First-principles data

AgRh₃Ni₃Pt₂ (space group Cm, monoclinic) by PBEsol => magnetic moment per atom 0.39 μ_B/atom
Pt₂CuIn₄ (space group R3̄m, rhombohedral), (112̄0) face, 10.7 Å film by MACE-MPA-0 (machine-learned potential) => E_surf 0.71 J m⁻²
double perovskite Ca₂AlTaO₆ by PBEsol => m_e* 1.40 m_0
YHSe2 (space group P21/m), sheet, 1 layer by N12-SX => IP 6.47 eV
ordered Cd₀.₈Zn₀.₂S₀.₂Se₀.₈ (space group R3m, rhombohedral) by Stillinger-Weber (force field) => compression modulus 58 GPa
Fe2Co3Pd3 (space group P-4m2), neutral Fe-on-Pd antisite (next to 4 Co, 4 Fe and 4 Pd), 32-atom cell by PBEsol => electronic density of states near the Fermi level (within about 0.4 eV) 0.877 states/eV per atom, spin polarisation in the vicinity of the Fermi level -54.87 %, cell spin magnetic moment 49.05 μ_B, max. atomic spin moment m_s 2.974 μ_B
ordered Sn₀.₅Si₂.₅N₄ (space group F4̄3m, cubic) by PBEsol => atomic volume 9.1 Å3/atom
CuAu-type NiPt, zinc replacing nickel, 1 in 16 by PBEsol => energy of substitution -0.83 eV
Ru₃RhAl₄ (space group I4/mmm, tetragonal), neutral aluminum on the ruthenium site (site 1 of 2), 40-atom cell by r2SCAN => mean outward relaxation of the nearest neighbours around the defect 0.131 angstrom, greatest distance moved by any host atom 0.162 angstrom
Mg₃Pb₅S₈ (space group Amm2, orthorhombic), beryllium replacing magnesium (site 1 of 2), 1 in 6 by LDA (remark: doubtful: it includes the strain energy of another functional's geometry) => energy of substitution 1.95 eV
In₆GaTe₄Se₃ (space group Cm, monoclinic) by MS0 => electronic density of states near the Fermi level (within about 0.4 eV) 0.389 states/eV per atom
Ga₂Te₅ (space group I4/m, tetragonal), platinum replacing tellurium (4-fold site), 1 in 20 by HSE06 => energy of substitution -0.79 eV
tetragonal YNbO₄, (001) face, 10.9 Å film by PBEsol => EA 3.59 eV
Mn₅Fe₂Ni₃ (space group Cmmm, orthorhombic), (110) face, 6.9 Å film by HSE06 (remark: doubtful) => workfunction 3.86 eV
Cu₂HfSSe₂ (space group C2/m, monoclinic) by PET-MAD-S 1.6+D3(BJ) (machine-learned potential) => compression modulus 60 GPa
Zr₆MnSn₂ (space group P6̄2m, hexagonal) by optPBE-vdW => formation energy -0.36 eV atom⁻¹
Nb2Sb12Te21 (space group R-3), far pair by r2SCAN+rVV10 => cell spin magnetic moment 4 μ_B, max. atomic spin moment m_s 1.544 μ_B, defect–defect interaction energy (negative if attractive) -0.128 eV
GdNi₄Ge (space group Cmmm, orthorhombic) by PBEsol => atomic volume 13.6 Å3/atom
PdAuIn₂ (space group P3̄m1, trigonal), (101̄0) face, 7.3 Å film by r2SCAN => average nearest-neighbor distance 2.698 angstrom, slab thickness between the outermost nuclei 5.637 angstrom, smallest interatomic separation 2.683 angstrom
MgRh₂PdB (space group P4/mmm, tetragonal), neutral rhodium on the magnesium site, 30-atom cell, from the pure elements by MACE-MPA-0 (machine-learned potential) => energy of formation 3.00 eV
SrAgIn2Sn (space group I4mm), (100) surface, 9.2 Å film by HSE06 => theoretical E_gap 0.00 eV
Sn3GeSSe7 (space group P3m1), Sb substituting for Se (site 7 of 7), 1 in 28 by rVV10 => theoretical gap between the highest occupied and lowest unoccupied levels 0.000 eV
FePt₁₂In₃ (space group P4/mmm, tetragonal), neutral vacant platinum site (site 1 of 5), 32-atom cell by r2SCAN => electronic density of states near the Fermi level (within about 0.4 eV) 0.638 states/eV per atom, spin polarisation in the vicinity of the Fermi level 5.52 %, cell spin magnetic moment 8.793 μ_B, max. atomic spin moment m_s 3.579 μ_B
Ba₃ZrRu₂O₉ (space group P6₃/mmc, hexagonal), bismuth replacing ruthenium, 1 in 4 by PBEsol => electronic density of states near the Fermi level (within about 0.4 eV) 0.445 states/eV per atom
Ag₃Cu₃P₂S₈ (space group P1, triclinic) by HSE06 => theoretical widest gap in the density of states around E_F 2.393 eV, theoretical gap between the highest occupied and lowest unoccupied levels 2.393 eV [observed: Ag1.5Cu1.5PS4 (alloy, Pmn21): band gap = 2.37 eV (diffuse reflectance)]
CaVB₄ (space group P6/mmm, hexagonal) by PBEsol+DMFT => highest long-lived on-site d-electron moment in the paramagnetic (PM) phase 0.154 μ_B, largest instantaneous d-shell magnetic moment 1.771 μ_B
AuInBi (space group P3m1, trigonal), (112̄0) face, 4.7 Å film by WC => electronic density of states near the Fermi level (within about 0.2 eV) 0.538 states/eV per atom
W₄Mo₃ (space group C2/m, monoclinic), (001) face, 5.2 Å film by MACE-MPA-0 (machine-learned potential) => E_surf 3.72 J m⁻²
ordered Mg₀.₅Hg₀.₅Se (space group P1, triclinic), gold replacing mercury (site 2 of 2), 12.5% Au by r2SCAN+D4 => cell spin magnetic moment 1 μ_B, max. atomic spin moment m_s 0.302 μ_B
BaI₂O₆ (space group C2/c, monoclinic), (010) face, 7.9 Å film by vdW-DF-cx => theoretical E_gap 3.49 eV
PdTa₂Te₆ (space group C2/m, monoclinic), neutral vacant tellurium site (site 1 of 3), 27-atom cell by optB88-vdW => electronic density of states near the Fermi level (within about 0.4 eV) 0.406 states/eV per atom
AuCu₂Sn₄ (space group R3̄m, rhombohedral), (0001) face, 8.9 Å film by r2SCAN => average nearest-neighbor distance 2.680 angstrom, slab thickness between the outermost nuclei 7.267 angstrom, smallest interatomic separation 2.630 angstrom